Crystal & Symmetry & System & Method & Remark & Result & observed \\
\hline
BeZnSn2As4 & I-4 & - & r2SCAN+rVV10 & - & net spin moment 0.00 μB per atom & - \\
LuCuIn & P-62m & - & r2SCAN & - & average formation energy E_f for a vacancy set 1.27 eV & - \\
NaBi5Ta4O18 & Cm & - & G0W0 from r2SCAN & - & theoretical difference between the direct and fundamental G0W0 band gaps without excitonic effects 0.18 eV & - \\
YHf4N6 & Cmcm & (130) surface & r2SCAN & - & DFT-r2SCAN adsorption energy of atomic fluorine -2.699 eV & - \\
Sn5O6 & P21/c & - & r2SCAN+rVV10 & - & elastic shear modulus 29 GPa; modulus of elasticity in tension 67 GPa & - \\
Sn3GeTe4 & R3m & - & HSE06 with spin-orbit coupling & - & minimum direct gap minus fundamental gap from HSE06 with spin-orbit coupling 0.00 eV; spin–orbit lowering of the HSE06 gap Eg 0.15 eV & - \\
lithium hexafluoroantimonate (LiSbF6) & R-3 & - & r2SCAN & - & volume 12.8 A^3/atom & - \\
TaRh & P4/mmm & - & r2SCAN & - & elastic shear modulus 88 GPa; modulus of elasticity in tension 237 GPa & - \\
MoBe16Sn7Ge8As32 & P-4 & - & r2SCAN & the magnetic order is undecided & net spin moment 0.03 μB per atom & - \\
In18VMo2O36(0 0 1) & P1 & - & r2SCAN & - & E_surf 0.72 J/m2 & - \\
CuAsSe & Pbcn & (001) surface & r2SCAN & - & E_surf 0.39 J/m2 & - \\
niobium pentoxide (Nb2O5) & Cmcm & - & HSE06 & - & volume 14.0 A^3/atom & Nb2O5 (C2/c): volume = 11.91 Å³/atom (diffraction) \\